Computed values

r2SCAN+D4 run on CdV2O6 (Cmce) finished: mean atomic volume = 13.8 Å³/atom [expt.: CdV2O6 (C2/m): volume 12.01 Å³/atom (diffraction)]
r²SCAN run on rhombohedral CoGa (No. 148) finished: ρ = 8.79 g/cm3, ΔE vs. competing phases = 25 meV/atom, atomisation energy per atom = 3.95 eV/atom, total DOS at the Fermi energy = 0.39 per eV per atom